GaAlHg$_4$Cu$_{10}$ (space group Cmmm)
functional: HISS
D(E) averaged from about 0.4 eV below to about 0.4 eV above E$_F$: 0.191 states/eV per atom

NiCoLaP$_2$ (space group I-4m2), (100) surface plane, 5.7 Å thin film
functional: PBEsol
γ$_{surf}$: 1.50 J m-2

Al$_2$La$_2$SrGe$_4$ (space group Cm)
functional: EV93
D(E) averaged from about 0.4 eV below to about 0.4 eV above E$_F$: 0.476 states/eV per atom

MoV$_{11}$ (space group Immm), (001) surface plane, 6.3 Å thin film
functional: vdW-DF3-opt2
WF: 4.99 eV

orthorhombic zinc germanium dinitride (space group Pna2$_1$), (010) surface plane, 9.6 Å thin film
functional: PBEsol
computed VBM–CBM gap: 1.59 eV
measured: bulk ZnGeN2 (Pna21): band gap 3.42 eV (powder)

CoNiCu3 (space group I4mm), (110) surface, 5.3 Å film
functional: HSE06
computed VBM–CBM gap: 0.00 eV

AuRbO (space group I4/mmm)
functional: MACE-MPA-0 (machine-learned potential)
incompressibility: 29 GPa

SnLiBr$_3$ (space group R3c), (11-20) surface plane, 3.6 Å thin film
functional: rev-vdW-DF2
electron affinity (EA): 3.22 eV